crystal, space group, case, experiment, method, V/N [Å³/atom]
Zr3VFe8, P3m1, -, -, r²SCAN, 14.5
Ba3Pd2Zn3, Cmcm, -, -, r²SCAN, 27.6
In7OsV8O32, C2/m, -, -, r²SCAN, 13.4
Co2Al, P4/mmm, -, -, r²SCAN, 11.4
MnVO4, Cmcm, -, -, r²SCAN, 11.9
InWO4, Cmmm, -, -, r²SCAN+U, 12.1
Mn3Pt5, Cmmm, -, -, r²SCAN, 14.8
La4Au, I4/m, -, -, r²SCAN, 34.0
TaO, Pm-3m, -, TaO (Fm-3m): volume 10.81 Å³/atom (diffraction), GGA-PBEsol, 12.3
Sr2Pd6As, Immm, spin-paired calculation, -, r²SCAN, 19.2
Cd31VSe32, C2/m, -, -, r²SCAN, 22.9
LiCu2Ge, Fm-3m, -, volume 12.78 Å³/atom (diffraction), r²SCAN, 12.4
NaSbSe2, R-3m, -, -, r²SCAN, 25.8
MnFe3Al4, I4/mmm, -, -, r²SCAN, 12.8
ScNi2Al, Fm-3m, -, -, r²SCAN+rVV10, 13.4
Ti2VC3, Pnma, -, -, r²SCAN, 9.7